According to QSGW, YCsTe₃O₈ (space group R-3) (at the r2SCAN geometry) has a calculated minimum direct band gap of 6.44 eV.

As measured, EuLiPSe4 (Ama2) has a band gap of 2.0 eV. At the r2SCAN0 level, EuLiPSe₄ (space group Ama2) shows a calculated minimum direct band gap of 2.78 eV.

As measured, CdSc2S4 (Fd-3m) has an optical gap of 2.3 eV (spinel, optical absorption). At the optB86b-vdW level, CdSc2S4 (space group Fd-3m) shows a calculated minimum direct band gap of 0.90 eV.

At the HISS level, CeN (space group Fm-3m) (at the r2SCAN geometry) shows a calculated minimum direct band gap of 0.38 eV.

At the revPBE+D3 level, corundum-type Nb₂Mg₄O₉ shows a calculated minimum direct band gap of 3.70 eV.

At the HSE06+D3 level, langasite-type TaGa₃Sr₃Si₂O₁₄ shows a calculated minimum direct band gap of 6.02 eV.

According to PBE+D3, smithsonite (ZnCO3) (space group R-3c) has a calculated minimum direct band gap of 4.62 eV.

According to an optimally tuned hybrid with spin-orbit coupling, Ba2B6O9(OH)4 (space group P21) (on the r2SCAN structure) has a calculated minimum direct band gap of 9.13 eV.

At the TASK level, Rb4Ge(P2S6)2 (space group C2/c) (on the r2SCAN+rVV10 structure) shows a calculated minimum direct band gap of 2.97 eV.

In the lab, Al2O3 (R-3c) shows a band gap of 9.0 eV. At the PBE0 level, α-Al2O3 (space group R-3c) shows a calculated minimum direct band gap of 8.91 eV.

Experiment gives ZnGeP2 (I-42d) a smallest direct gap of 2.37 eV (chalcopyrite, 298 K). At the B3LYP level, chalcopyrite ZnGeP₂ (space group I-42d) (at the r2SCAN geometry) shows a calculated minimum direct band gap of 2.55 eV.

According to G0W0@PBE, monoclinic GaTlSe₂ (r2SCAN+rVV10 optimized structure) has a calculated minimum direct band gap of 2.17 eV.

At the vdW-DF2 level, beta-GeS₂ shows a calculated minimum direct band gap of 1.81 eV.

According to HSE06, corrected for spin-orbit coupling, ThBa₃Se₇ (space group Imm2) has a calculated minimum direct band gap of 1.85 eV.

Experimentally, SbSI (Pnma) has a smallest direct gap of 1.88 eV (paraelectric, along c, 298 K, E parallel to c, absorption edge). At the r2SCAN+D3 level, paraelectric SbSI (space group Pnma) shows a calculated minimum direct band gap of 2.00 eV.

According to HSE06, rock-salt BaTe (space group Fm-3m) has a calculated minimum direct band gap of 2.74 eV.